compound; symmetry; case; method; remark; result; measured
α-SnO; P4/nmm; sheet, 4 layers; PBE+D3(BJ); -; ionization energy 4.20 eV; SnO (P4/nmm): ionisation energy 4.65 eV (film, p-type, measured in air, photoelectron spectroscopy in air)
Nb3Ni8; C2/m; -; PBE; -; V/N 12.6 Å³ per atom; -
Y2CoGa8; P4/mmm; -; PBEsol; -; density of states within about 0.4 eV of the Fermi energy 0.330 states/eV per atom; -
Ti2CN; I41/amd; As substituting for N, 1 in 8; PBEsol; doubtful: it includes the strain energy of another functional's geometry; energy of substitution 5.41 eV; -
ZrNbC2; R-3m; Sc substituting for Zr, 25% Sc; SCAN; -; density of states within about 0.4 eV of the Fermi energy 0.283 states/eV per atom; -
In3P2As; P3m1; Ru_In (next to 1 As and 3 P), 1/12 substitution; SCAN; doubtful: it includes the strain energy of another functional's geometry; energy of substitution 1.78 eV; -
gallium(II) sulfide (GaS); R-3m; free-standing 2D crystal, 3-layer; PBE+D3(BJ); -; ionization energy 5.74 eV; GaS (P63/mmc): ionisation energy 6.5 eV (ultraviolet photoemission in ultrahigh vacuum)
NbW6; C2/m; -; PET-OMat-S (machine-learned potential); -; ΔE_f -0.03 eV per atom; -
HfZrS2Se2; P3m1; As_S (next to 3 Hf), biaxial ε_∥ = +1% on (0001), doping level 1/8; HSE03; -; computed HOMO-LUMO gap 0.000 eV; -
HfZrS4; C2/m; free-standing 2D crystal, 2-layer; rev-vdW-DF2; -; ionization energy 6.57 eV; -
Cd2I3Cl; R-3m; free-standing 2D crystal, 3-layer; optB86b-vdW; -; ionization energy 6.44 eV; -
β-AlGaO3; -; Zn_Al, with 25% zinc; PBE+D3(BJ); -; "total magnetization of the cell 1 μ_B; largest local spin magnetic moment μ_spin 0.129 μ_B"; -